Simulation summary

| compound | symmetry | functional | remark | result | measured |
|---|---|---|---|---|---|
| CsFeO₂ | Pnma | r2SCAN+U | - | highest magnetic moment on any atom 3.66 μ_B; saturation magnetization 0.00 T; energy advantage of parallel spin alignment over the best alternative arrangement -357 meV per magnetic atom | CsFeO2 (Pbca): ordered moment 3.9 μB (for Fe, neutron powder diffraction) |
| MnCoGe₂ | P2₁/m | r2SCAN meta-GGA | the magnetic order is undecided | highest magnetic moment on any atom 3.77 μ_B; saturation magnetization 0.00 T; absolute DOS spin polarization at E_F 0.00 %; energy advantage of parallel spin alignment over the best alternative arrangement -4 meV per magnetic atom | - |
| Li2CrNbV2O8 | C2/c | r2SCAN+U | the magnetic order is undecided | highest magnetic moment on any atom 2.41 μ_B; saturation magnetization 0.08 T; energy advantage of parallel spin alignment over the best alternative arrangement -22 meV per magnetic atom | - |
| Ti₅Co₂GaC₅ | P4/mmm | r2SCAN meta-GGA | - | highest magnetic moment on any atom 1.14 μ_B; saturation magnetization 0.00 T; absolute DOS spin polarization at E_F 0.00 %; energy advantage of parallel spin alignment over the best alternative arrangement -10 meV per magnetic atom | - |
| Fe2Ru3Al | P4/mmm | r2SCAN meta-GGA | - | highest magnetic moment on any atom 3.13 μ_B; saturation magnetization 0.00 T; absolute DOS spin polarization at E_F 0.00 %; energy advantage of parallel spin alignment over the best alternative arrangement -13 meV per magnetic atom | - |
| Pt2WO5 | Pm | r2SCAN meta-GGA | the magnetic order is undecided | highest magnetic moment on any atom 0.16 μ_B; absolute DOS spin polarization at E_F 24 %; energy advantage of parallel spin alignment over the best alternative arrangement 0.0 meV per magnetic atom | - |
| Ti₂RuO₇ | P2₁/c | r2SCAN+rVV10 | - | highest magnetic moment on any atom 0.97 μ_B; saturation magnetization 0.00 T; absolute DOS spin polarization at E_F 0.00 %; energy advantage of parallel spin alignment over the best alternative arrangement -145 meV per magnetic atom | - |
| lenaite (AgFeS₂) | - | r2SCAN meta-GGA | - | highest magnetic moment on any atom 3.39 μ_B; saturation magnetization 0.00 T; energy advantage of parallel spin alignment over the best alternative arrangement -483.7 meV per magnetic atom | - |